SnGeSe2 in Pmn2_1 was studied in LDA, where its average volume per atom equals 23.4 A^3/atom.

HfTiN2 in P4/nmm was studied in PBE, where its ρ_calc equals 9.748 g/cm3, its mean nearest-neighbour (NN) spacing equals 2.119 Å, its unit cell dimension a equals 3.132 Å, its c-axis length equals 8.835 Å and its average distance from the Ti site to its 6 nearest neighbors equals 2.201 Å.

Sc2PbSnO6 in R-3 was studied in PBE (remark: without LO-TO splitting), where its top zone-centre optical mode equals 646 cm-1.

Within LDA, BaCdPF in P4/nmm is found to have a min. optical phonon freq. at Γ (imag. as negative) of 63.45 cm-1.

Within WC, Y2ScAlO6 in P-6m2 (at 6 GPa) is found to have a me* of 0.86 m_0.

GaTe in P6_3/mmc (on the lattice of GaSe) was studied in r2SCAN+D4, where its density of electronic states g(E) within roughly 0.2 eV on either side of the Fermi level equals 0.028 states/eV per atom.

YScH6O6 in P-6 was studied in PBE (remark: doubtful: it includes the strain energy of another functional's geometry), where its ΔEf equals -1.86 eV per atom.

Within MEAM (force field), B2 TiAl in Pm-3m is found to have an average volume per atom of 16.9 A^3/atom.

Within PBE, MgZn3O4 in Pm-3m is found to have a calculated lowest direct band-gap energy E_dir of 2.214 eV. As measured, MgZn3O4 (alloy, P63mc) has a band gap of 3.83 eV (film, optical absorption).

Be2YNbSi2 in P-3m1 (+2% biaxial strain in the (0001) plane, other dimensions held) was studied in MACE-MPA-0 (machine-learned potential), where its strain energy per atom equals 11.56 meV/atom and its average in-plane stress (tensile positive) equals 5.912 GPa.

ZnSiN2 in R3m (-0.8% biaxial strain in the (0001) plane) was studied in PET-MAD-S 1.6+D3(BJ) (machine-learned potential) (remark: without LO-TO splitting), where its top zone-centre optical mode equals 1032 cm-1.

cubic EuTiO3 (+1.2% biaxial strain in the (110) plane) was studied in PBEsol (remark: doubtful), where its density of electronic states g(E) within roughly 0.2 eV on either side of the Fermi level equals 0.762 states/eV per atom and its near-EF spin polarization equals 74.00 %.